{"formula": "eldfellite (NaFeS2O8)", "xc": "r²SCAN+U", "mass per unit volume [g/cc]": 3.05}
{"formula": "Ti2CrO5", "sg": "No. 15", "experiment": "volume = 10.37 Å³/atom (diffraction)", "xc": "r²SCAN", "V/N [Å3/atom]": 10.4}
{"formula": "PtMgAs", "sg": "No. 216", "xc": "r²SCAN", "mass per unit volume [g/cc]": 8.78, "cohesive energy E_c [eV per atom]": 4.09, "density of states at the Fermi level [per eV per atom]": 0.42}
{"formula": "Ni5CeGe3", "sg": "No. 63", "xc": "r²SCAN", "ΔE_f [eV per atom]": -0.50}
{"formula": "TeO2", "sg": "No. 138", "experiment": "TeO2 (α, P41212): optical gap = 3.75 eV", "xc": "HSE", "calculated bandgap energy [eV]": 4.13}
{"formula": "Ga2Zn2CaSr", "sg": "No. 164", "case": "spin polarization neglected", "xc": "r²SCAN", "ΔE_f [eV per atom]": -0.46}
{"formula": "HgBi2Se4", "sg": "No. 12", "xc": "r²SCAN+rVV10", "net magnetization [Bohr magnetons per atom]": 0.00}
{"formula": "HgCuSCl", "sg": "No. 51", "experiment": "HgCuSCl (orthorhombic): density = 6.16 g/cm³ (295 K, from X-ray cell)", "xc": "r²SCAN+D3", "mass per unit volume [g/cc]": 6.22, "energy relative to competing phases [meV atom⁻¹]": 17}
{"formula": "cubic VC", "xc": "GGA-PBE", "net magnetization [Bohr magnetons per atom]": 0.00}
{"formula": "wolframite-type TaGaO4", "xc": "r²SCAN+rVV10", "V/N [Å3/atom]": 10.5}
{"formula": "TiAgF6", "sg": "No. 14", "case": "element: Ag", "xc": "r²SCAN+U (U by linear response)", "band-gap energy from the r²SCAN meta-GGA corrected only by its own linear-response Hubbard U [eV]": 1.74}
{"formula": "Cr2CoO7", "sg": "No. 167", "xc": "r²SCAN+U", "ΔE_f [eV per atom]": -1.57}
{"formula": "VCuGa", "sg": "Cmcm", "case": "no spin", "xc": "r²SCAN", "calculated bandgap energy [eV]": 0.00}
{"formula": "In6Pt5", "sg": "No. 123", "xc": "GGA-PBE", "ΔE_f [eV per atom]": -0.38}
{"formula": "CoTeO3", "sg": "No. 62", "xc": "r²SCAN+U", "ΔE_f [eV per atom]": -1.21}
{"formula": "Be2YKF8", "sg": "No. 119", "xc": "HSE", "ΔE_f [eV per atom]": -3.62}
{"formula": "AlRuO4", "sg": "P21/c", "xc": "r²SCAN+rVV10", "ΔE_f [eV per atom]": -2.04}
{"formula": "TaMn2O6", "sg": "No. 102", "xc": "r²SCAN+U", "net magnetization [Bohr magnetons per atom]": 0.78}
{"formula": "MgH(BH4)", "sg": "P21", "xc": "r²SCAN", "mass per unit volume [g/cc]": 1.05, "energy relative to competing phases [meV atom⁻¹]": 75, "cohesive energy E_c [eV per atom]": 2.98}
{"formula": "Mo3S4", "sg": "No. 148", "experiment": "volume = 18.99 Å³/atom (diffraction)", "xc": "r²SCAN", "V/N [Å3/atom]": 19.3}
{"formula": "cubic perovskite CaCsBr3", "sg": "No. 221", "xc": "r²SCAN+rVV10", "calculated bandgap energy [eV]": 5.17}
{"formula": "AcTh2PS4", "sg": "I4/mcm", "xc": "r²SCAN+rVV10", "ΔE_f [eV per atom]": -2.17}
{"formula": "PdNa2Se2", "sg": "No. 36", "xc": "HSE", "calculated min. direct gap [eV]": 2.14}
{"formula": "Mg2ScNbO6", "sg": "R3", "xc": "GGA-PBE", "V/N [Å3/atom]": 11.3}